PtAu (P4/nmm) | r2SCAN | phonon-induced electrical resistivity parallel to the basal plane at 300 K 9.417 micro-ohm cm | phonon-induced electrical resistivity in the c direction at 300 K 12.00 micro-ohm cm | λ 0.446 | conduction-electron mean free path at 300 K 11.99 nm [experiment: Au0.5Pt0.5 (alloy): resistivity = 43.5 μΩ cm (quenched single-phase solid solution, approximate maximum near 50% Au)]
PtLaBr (P-3m1) | rev-vdW-DF2 | atomic volume 29.8 Å^3/atom
GaInP2 (P-4m2), superlattice, 3/3 stacking | HSE06 | calculated band-gap energy 1.84 eV [experiment: Ga0.5In0.5P (alloy, F-43m): band gap = 1.9 eV (298 K, direct, random alloy (disordered Ga/In))]
IrScLiP (F-43m) | PBEsol (remark: without LO-TO splitting) | highest phonon wavenumber at q = 0 (without LO–TO splitting) 402 cm-1
TaZrSi2 (Pmc21) | PBEsol | bulk modulus 181 GPa
NaIO3 (P63) | PET-OMat-S (machine-learned potential) | atomic volume 17.7 Å^3/atom [experiment: NaIO3 (Pna21): volume = 14.94 Å³/atom (diffraction)]
Sn2AgPd2 (P3m1) | PBEsol | calculated band-gap energy 0.00 eV
VCsI3 (P63/mmc) | r2SCAN (remark: not the ground state) | atomic volume 40.6 Å^3/atom [experiment: volume = 38.72 Å³/atom (diffraction)]
BiSc4Sb3S4 (I4mm) | r2SCAN+SOC | density of states N(E) averaged over approximately EF ± 0.4 eV 0.421 states/eV per atom
Bi2Au6In3Sb (P1) | HSE06 | atomic volume 22.7 Å^3/atom
HfCaN2 (P4/nmm) | optB88-vdW | atomic volume 15.7 Å^3/atom
PbMgSeTe (R3m), on the lattice of PbCdSeTe | PBEsol | mean distance to the closest neighbouring atom 2.937 Å | average Mg-site bond length (6 nearest neighbors) 2.912 Å
ZnMnSe2 (R-3m) | r2SCAN (remark: not the ground state) | net magnetization 1.25 μB per atom
Ga5PAs3Sb (R3m) | PET-OMat-S (machine-learned potential) | C44 33.25 GPa | ν_VRH 0.234 | Vickers hardness (empirical model) 5.567 GPa | polycrystalline longitudinal sound velocity 4.638 km s⁻¹ | polycrystalline transverse sound velocity 2.732 km s⁻¹ | θD^el 310.7 K
Ba4N2BrI (R-3m) | PBEsol | calculated minimum vertical band gap 0.953 eV
GaCaSr2N3 (P4/mmm) | BEEF-vdW (remark: without LO-TO splitting) | highest phonon wavenumber at q = 0 (without LO–TO splitting) 759 cm-1